How well do first-principles methods describe PrAu3Al7 (R-3c)?

Volume. Calculations give 18.31 Å³/atom with DFT-r2SCAN. In the lab it is 18.10 Å³/atom (diffraction).